crystal & symmetry & case & method & remark & result & experiment \\
\hline
Zn6Mg6S5ClSe6 & Cm & far configuration & r2SCAN+D3(BJ)-ATM & - & calculated widest gap near the Fermi level 2.369 eV; calculated gap between filled and empty levels 0.000 eV & - \\
GeSi4 & R3m & neutral Si on the Ge site (SiGe) (site 2 of 2), supercell of 40 atoms & DFT-LDA & - & calculated widest gap near the Fermi level 0.436 eV; calculated gap between filled and empty levels 0.436 eV & Si0.8Ge0.2 (alloy, amorphous): optical gap = 1.62 eV (film, hydrogenated (a-Si1-xGex:H), glow discharge) \\
In2Al2P3Bi & Pm & neutral Al on the In site (AlIn) (next to 1 Bi and 3 P), supercell of 32 atoms & r2SCAN meta-GGA & - & calculated widest gap near the Fermi level 0.601 eV; calculated gap between filled and empty levels 0.601 eV & - \\
Al2Ga3PAs4 & R3m & - & r2SCAN meta-GGA & - & calculated widest gap near the Fermi level 1.492 eV; calculated gap between filled and empty levels 1.492 eV & - \\
AlGaPSb & R3m & S atom occupying a P lattice site (SP), 1 of 7 replaced & vdW-DF-C09 & - & calculated widest gap near the Fermi level 0.320 eV; calculated gap between filled and empty levels 0.000 eV & - \\
löllingite (iron diarsenide) & - & - & r2SCAN meta-GGA & - & calculated widest gap near the Fermi level 0.510 eV; calculated gap between filled and empty levels 0.510 eV & band gap = 0.2 eV (marcasite) \\
Nb2YLaO8 & C2 & H atom occupying an O lattice site (HO) (site 1 of 4), 6.25% H doping & HSE06@PBE & - & calculated widest gap near the Fermi level 3.998 eV & - \\
GeSb2Se2Te2 & - & 2D form & DFT (PBEsol) & - & calculated widest gap near the Fermi level 0.618 eV; calculated gap between filled and empty levels 0.618 eV & - \\
AlGaAs2 & P1 & - & HSE06 hybrid DFT & - & calculated widest gap near the Fermi level 2.081 eV; calculated gap between filled and empty levels 2.081 eV & - \\
tantalum pentoxide & Cmmm & W atom occupying a Ta lattice site (WTa), 25% W doping & DFT (PBEsol) & - & calculated widest gap near the Fermi level 1.676 eV; calculated gap between filled and empty levels 0.000 eV & undoped Ta2O5 (Amm2): band gap = 4.0 eV (powder, diffuse reflectance) \\
AlGaSc2O6 & R3 & - & HSEsol & - & calculated widest gap near the Fermi level 6.209 eV; calculated gap between filled and empty levels 6.209 eV & - \\
Mg4CaO5 & R-3m & neutral Ca on the Mg site (CaMg) (site 2 of 2), supercell of 40 atoms & PBE0 & - & calculated widest gap near the Fermi level 6.830 eV; calculated gap between filled and empty levels 6.830 eV & - \\
InSc5N6 & P-3m1 & neutral vacant Sc site (VSc) (site 3 of 3), supercell of 48 atoms & LAK & doubtful: the moment doesn't fit the electron count, so bands are partly filled on this k-mesh & calculated widest gap near the Fermi level 1.179 eV; calculated gap between filled and empty levels 0.000 eV & - \\
GeSi5N8 & I-4 & neutral Ge on the Si site (GeSi) (site 1 of 2), supercell of 28 atoms & HSE06@PBE & - & calculated widest gap near the Fermi level 4.906 eV; calculated gap between filled and empty levels 4.906 eV & - \\
GeBi2Te4 & R-3m & - & HSE06@PBE & - & calculated widest gap near the Fermi level 0.874 eV; calculated gap between filled and empty levels 0.874 eV & band gap = 0.2 eV \\
Al2Ga2SiO8 & C2/m & - & HSE06@PBE & - & calculated widest gap near the Fermi level 5.329 eV; calculated gap between filled and empty levels 5.329 eV & - \\